CuCoMo2 [Pmm2, #25], at 8 GPa
functional: SevenNet-0 (machine-learned potential)
average volume per atom: 12.9 Å³ per atom

hcp hafnium
functional: TPSS
average volume per atom: 22.0 Å³ per atom
lab value: volume = 22.35 Å³/atom (diffraction)

Rh5B4 [P63/mmc, #194]
functional: PET-MAD-S 1.6 (machine-learned potential)
average volume per atom: 10.8 Å³ per atom
lab value: volume = 10.72 Å³/atom (diffraction)

CdI2-type tin(IV) selenide
functional: PBE+rVV10L
average volume per atom: 26.8 Å³ per atom
lab value: volume = 25.64 Å³/atom (diffraction)